Calculated properties

Task: estimate the PBEsol result for In5Al2P7 in R3m.
Answer: cell length a 4.072 angstrom and c 69.88 angstrom

Task: estimate the LDA result for the beta-germanium nitride(0001) surface (7.7 Å film).
Answer: electron affinity χ 5.42 eV

Q: What does PBEsol+D3(BJ) give for Mg2Cd2CaZnO6 in Cm?
A: The calculated Eg is 1.23 eV.

Q: What does MACE-MPA-0 (machine-learned potential) give for the orthorhombic NbTi₂N₃(010) surface in Immm, no. 71 (8.6 Å film)?
A: The surface energy is 1.15 J/m2.

Q: What does r²SCAN give for the (100) facet of tetragonal Pd₄S (tetrapalladium sulfide) in P-42₁c, no. 114 (7.7 Å film)?
A: The work function Φ is 4.88 eV.

Task: estimate the PBEsol result for a neutral Ge vacancy defect in rutile germanium dioxide (under -0.5% of biaxial strain in the (001) plane, 24-atom cell) (remark: doubtful: the moment doesn't fit the electron count, so bands are partly filled on this k-mesh).
Answer: total spin moment ms of the cell 2.223 μB and highest spin magnetic moment among all atomic sites 0.309 μB

Task: estimate the PET-OMat-S (machine-learned potential) result for the tetragonal MnCoFe₂(110) surface in P4/mmm, no. 123 (7.8 Å film).
Answer: surface energy 2.41 J/m2

Task: estimate the LDA result for double perovskite ReLiBa₂O₆.
Answer: volume per atom 12.7 Å3/atom

Task: estimate the HSE06@PBE result for monoclinic Ga₉InAl₂N₁₂ in Cm, no. 8.
Answer: calculated Eg 3.26 eV

Task: estimate the r²SCAN+D4 result for a neutral Se vacancy defect (next to 2 Bi and 4 Sb) in a sheet of BiSb₃Se₃Te₃ (20-atom cell) (remark: doubtful).
Answer: electron affinity χ 4.01 eV

Q: What does rev-vdW-DF2 give for a sheet of orthorhombic InBr (indium(I) bromide) in Cmcm, no. 63 (1 layer)?
A: The electron affinity χ is 2.67 eV.

Q: What does GFN1-xTB (tight binding) give for trigonal MoSSe in P-3m1, no. 164 (remark: doubtful: it relaxed to a cell whose proportions differ from the given one's by over 8%)?
A: The calculated widest gap in the density of states around EF is 0.863 eV and the calculated gap between the highest occupied and lowest unoccupied levels is 0.863 eV.
Experiment gives MoSSe (P3m1) an optical gap of 1.78 eV (film, 1 layer, 0 K, photoluminescence of the neutral exciton).